Calculated properties

1. AgCl (space group P4/nmm): r2SCAN+rVV10, averaged at 300 K ⟨m_h*⟩ 1.73 m₀
2. alpha-SnSe (space group Pnma): HSE06 volume per atom 27.9 Å^3/atom; vs expt.: SnSe (Fm-3m): volume = 27.27 Å³/atom (diffraction)